Computed values

Calculations on the (100) face of alpha-cristobalite-like carbon dioxide (P41212, #92) (4.1 Å film) with GGA-PBEsol yield an ionization energy of 8.1 eV.
With DFT-LDA, we obtain for the (001) face of silicon (Si) (5.4 Å film, hydrogen-capped) an ionization energy of 5.5 eV.
Calculations on the (11-20) face of CdHgSeTe (R3m, #160) (4.5 Å film) with HSE06+D3(BJ) yield an ionization energy of 5.8 eV.
Calculations on a (110) surface slab of zinc sulphide (ZnS) (about 10 Å thick, with O for the outermost S) with DFT-LDA yield an ionization energy of 5.8 eV.
With GGA-PBE, we obtain for the (11-20) face of Ga2AlB2P5 (R3m, #160) (7.2 Å film) an ionization energy of 5.3 eV.
Calculations on a sheet of Sn4SeS3 (Pm) (1 layer) with HSE06@PBE yield an ionization energy of 4.5 eV.
With GGA-PBE, we obtain for the (010) surface of marcasite-type RuTe2 (Pnnm) (12.8 Å film) an ionization energy of 4.6 eV.
With HSE06@PBE, we obtain for the (11-20) face of MgBe2As2 (P-3m1, #164) (15.1 Å film) an ionization energy of 4.7 eV.
Calculations on the (10-10) face of 4H-silicon carbide (10.7 Å film, hydrogen-capped) with GGA-PBE yield an ionization energy of 5.0 eV.
With r²SCAN, we obtain for a 2D sheet of orthorhombic thallium(I) iodide (2 layers) an ionization energy of 5.3 eV. In the lab, TlI (Cmcm) shows an ionisation energy of 5.6 eV (p-type).
With GGA-PBEsol, we obtain for the (100) face of Cd4ZnTe5 (Imm2, #44) (4.6 Å film) an ionization energy of 5.4 eV.
With GGA-PBEsol, we obtain for a 2D sheet of HfSSe (P3m1, #156) (2 layers) (remark: doubtful) an ionization energy of 6.0 eV.
Calculations on the (001) surface of AgReO4 (I41/a) (8.5 Å film) with GGA-PBEsol yield an ionization energy of 7.1 eV.
With DFT-LDA, we obtain for the (010) face of GaBO2S (Ima2, #46) (18.0 Å film) an ionization energy of 6.4 eV.
Calculations on the (100) face of SnSiO4 (Pmn21, #31) (5.9 Å film) with GGA-PBEsol yield an ionization energy of 7.5 eV.
Calculations on the (100) face of θ-aluminum oxide (C2/m, #12) (5.8 Å film) with GGA-PBE yield an ionization energy of 7.0 eV.
With GGA-PBEsol, we obtain for the (11-20) face of InBP2 (R3m, #160) (3.6 Å film) an ionization energy of 5.4 eV.
With HSE06@PBE, we obtain for a 2D sheet of boron nitride (BN) (Fmm2, #42) (3 layers) an ionization energy of 6.5 eV.
Calculations on the (100) surface of matlockite-type SrFBr (P4/nmm) (8.4 Å film) with HSE06@PBE yield an ionization energy of 6.8 eV.
With GGA-PBEsol, we obtain for the (11-20) face of wurtzite gallium antimonide (P63mc, #186) (6.5 Å film) an ionization energy of 5.0 eV. Experimentally, GaSb (F-43m) has an ionisation energy of 4.8 eV (photoemission threshold).
With PBE+D3(BJ), we obtain for a 2D sheet of MoPBr (P63mc, #186) (1 layer) (remark: doubtful) an ionization energy of 3.4 eV.
With HSE06@PBE, we obtain for a sheet of 3R-WS2 (R3m) (1 layer) (remark: doubtful: the step to a band edge, which was taken from another method's bands, may not hold here) an ionization energy of 5.9 eV. Experimentally, WS2 (R3m) has an ionisation energy of 5.74 eV (film, 1 layer).
Calculations on a 2D sheet of BiSbSeTe2 (Pm, #6) (1 layer) with PBE+D3(BJ) (remark: doubtful) yield an ionization energy of 5.6 eV.
Calculations on the (001) face of LiAgF4 (P21/c, #14) (8.1 Å film) with HSE06@PBE yield an ionization energy of 10.6 eV.